Simulation summary

- trigonal GeSeTe in P3m1: DFT (LDA) (remark: doubtful: the cell and its end members may not have kept one structure) ΔE_mix vs. P-3m1 GeTe2 and P-3m1 GeSe2 38.20 meV atom⁻¹
- MgTlF3 in Pm-3m, at 4 GPa: DFT-r2SCAN lowest optical phonon frequency at Γ (imaginary shown as negative) 112.8 cm⁻¹, direction-averaged optical dielectric constant 3.134, directionally averaged long-wavelength refractive index 1.770, refractive index difference ne − no 0.000
- spinel CdIn2O4 in Fd-3m: PBEsol+D3(BJ) mean atomic volume 13.7 Å3/atom; vs experimental value: volume 13.75 Å³/atom (diffraction)
- tetragonal Nb-Ag-In compound NbAgIn2 in P4/mmm: MACE-MPA-0 (machine-learned potential) lowest optical phonon frequency at Γ (imaginary shown as negative) 88.29 cm⁻¹